Calculated properties

formula  space group  case  theory  remark  volume [Å³ per atom]  observed
triclinic CdSnSiGeO7  P1  +1.2% strain applied along the [010] axis  r2SCAN  -  12.5  -
tetragonal Sc2O2Se  I4/mmm  -  PET-OMat-S (machine-learned potential)  -  15.1  -
trigonal InGa3Se3S  P3m1  +2% isotropic strain within the (0001) plane  PBE+D3(BJ)  -  25.5  -
V2GaO4  Fd-3m  -2% biaxial strain in the (110) plane  LDA  -  9.5  -
rhombohedral CuAuBr2  R-3m  -  r2SCAN  -  21.4  -
monoclinic Mg5Cu2O7  C2/m  -  SevenNet-0 (machine-learned potential)  -  9.6  -
tetragonal Ba2NbZrO6  P4/mmm  -1.5% isotropic strain within the (100) plane  SevenNet-0 (machine-learned potential)  -  14.6  -
monoclinic SnGe3Te4  Cm  -  PBEsol  -  27.3  -
tetragonal CsTlOs4O12  I-4m2  -  SevenNet-0 (machine-learned potential)  doubtful  15.0  -
cubic perovskite CsCaBr3  Pm-3m  -  r2SCAN  -  37.3  -
bct elemental tin  I4/mmm  -1.2% isotropic strain within the (110) plane  LAK  -  29.6  unstrained Sn (I4/mmm): volume = 29.51 Å³/atom (diffraction)
monoclinic Ge2Sb2Se2Te3  Cm  +0.75% isotropic strain within the (100) plane  PBEsol  -  28.3  -
orthorhombic KBSi2O6  P212121  -1.5% strain applied along the [001] axis  r2SCAN  -  12.1  unstrained KBSi2O6 (P212121): volume = 12.23 Å³/atom (diffraction)
InAlTe2  R-3m  +2.4% uniaxial strain along [11-20]  PBEsol  -  28.1  -
tetragonal perovskite lead titanium oxide  -  +1% isotropic strain within the (001) plane  PET-OMat-S (machine-learned potential)  -  14.0  unstrained PbTiO3 (P4mm): volume = 12.67 Å³/atom (158 K, diffraction)
GaAlAsSb  Pmm2  -  LDA  -  25.1  -